First-principles data

When a (010)-oriented ordered Sc₀.₂In₀.₈N surface (Cm) (film thickness 5.3 Å) is calculated with optB88-vdW (remark: doubtful: it includes the strain energy of another functional's geometry), the surface energy per unit area is 1.65 J m-2.
We ran optB88-vdW on LuYLi₂S₄ (I-4m2) and found that its V/N is 20.0 Å3/atom.
We ran r2SCAN on In₆Ti₅ (Immm) and found that its a-axis length is 4.550 Å, its unit cell dimension b is 7.219 Å and its c is 13.31 Å.
We ran r2SCAN+SOC on a neutral missing As atom (VAs) in ZnTi₆As₂ (P31m) (54-atom supercell) and found that its N(E) within ~0.4 eV of EF is 0.798 states/eV per atom.
When PtRhLa₂P₂ (P-6m2) is calculated with SevenNet-l3i5 (machine-learned potential), the ΔHf is -1.33 eV/atom.
We ran r2SCAN+rVV10 on Al₆Ga₂Sr (P4/mmm) and found that its N(E) within ~0.4 eV of EF is 0.388 states/eV per atom.
We ran LDA on the (010) surface of IrPTe (Pmn21) (14.7 Å film) and found that its electron work function is 4.78 eV.
We ran HSE06 on the (110) surface of HfAuAg (P4/mmm) (5.0 Å film) and found that its electron work function is 4.44 eV.
When a (110) film of Ta3MnRu2 (about 9 Å thick, with V for the outermost Mn) is calculated with HSE06, the magnetization M is 0.23 μB/atom.
We ran r2SCAN+SOC on a Sn dopant on a Sb site (SnSb) (site 2 of 3) in ordered GaP₀.₂₅Sb₀.₇₅ (R3m) (site fraction 1/12) (remark: doubtful: it includes the strain energy of another functional's geometry) and found that its ΔE_sub is 0.74 eV.
When Bi substituting for Sn in SnS2 (I-42d) (1 in 10) is calculated with LAK (remark: doubtful: it includes the strain energy of another functional's geometry), the ΔE_sub is 1.83 eV.
We ran LDA on a Cd dopant on an Ag site (CdAg) (site 2 of 2) in Ag₃Au₁₂Cr (P4/mmm) (site fraction 1/6) and found that its N(E) within ~0.4 eV of EF is 0.345 states/eV per atom, its spin polarization near the Fermi level is 7.67 %, its net μ_spin per cell is 8.36 μB and its largest on-site spin moment is 3.621 μB.
When an As dopant on a Pd site (AsPd) in MoSi2-type PdTi₂ (I4/mmm) (site fraction 1/9) is calculated with r2SCAN+D3(BJ)-ATM, the N(E) within ~0.4 eV of EF is 0.731 states/eV per atom.
We ran HSE06 on a (11-20)-oriented Ni₅Pd surface (P-6m2) (film thickness 6.3 Å) and found that its calculated bandgap is 0.00 eV.
When a (010)-oriented In₆Mg₅Sr surface (Cmmm) (film thickness 14.2 Å) is calculated with LDA, the electron work function is 3.69 eV.
When a (001)-oriented InAg₃La₃ surface (P-1) (film thickness 14.6 Å) is calculated with vdW-DF, the calculated bandgap is 0.00 eV.
We ran MACE-MPA-0 (machine-learned potential) on a neutral Tl vacancy in Rb2NaTlF6 (Fm-3m) (40-atom cell, from the pure elements) (remark: doubtful: the cell's symmetry or starting geometry may have kept it from a lower structure) and found that its E_form is 9.21 eV.
When Au substituting for Ag (site 5 of 5) in Co4Ag5Cu3 (P3m1) (5% Au) is calculated with TASK, the N(E) within ~0.4 eV of EF is 0.575 states/eV per atom, the spin polarization near the Fermi level is -55.20 %, the net μ_spin per cell is 31.27 μB and the largest on-site spin moment is 2.065 μB.
We ran HISS on a (001)-oriented slab of PtCo₂ (~11 Å thick) and found that its calculated bandgap is 0.00 eV.
We ran PET-OMat-S (machine-learned potential) on an In dopant on a Sn site (InSn) (site 1 of 3) in Sn₆Fe₆Ti (P6/mmm) (site fraction 1/18) (remark: not the ground state) and found that its ΔE_sub is 0.19 eV.
When VZrHfSe₆ (R3) is calculated with rVV10, the V/N is 24.2 Å3/atom.
As measured, MgMoO4 (C2/m) has an optical gap of 4.97 eV (the energy at which the edge's Urbach tails converge, from 100 to 500 K, by optical absorption, on a single crystal). When β-MgMoO4 (C2/m) is calculated with r2SCAN+rVV10, the calculated largest eigenvalue gap in the neighborhood of the Fermi level is 4.086 eV and the calculated electronic gap between occupied and empty levels is 4.086 eV.
We ran HSE06 on an Al dopant on a vanadium site (Al_V) in palmierite-type strontium orthovanadate (site fraction 1/8) and found that its a-axis length is 5.617 Å, its c is 20.15 Å, its doped-site bond distance d_avg, averaged over the 4 nearest neighbours is 1.742 Å and its ΔV_atom/V_atom is 0.031 %.
We ran PBEsol on the (110) facet of KBr₃ (potassium tribromide) (P-1) (film thickness 10.9 Å) and found that its E_vac − E_VBM is 6.47 eV.